{"compound": "BiNaS2", "space_group": "#141", "system": "+2.4% uniaxial strain along [100], other dimensions held", "method": "LDA", "remark": "doubtful: the k-points may have missed a band edge, or a crossing of bands", "theoretical band gap [eV]": 0.59, "experiment": "BiNaS2 (alloy, Fm-3m): band gap = 1.4 eV (nanostructure, optical absorption)"}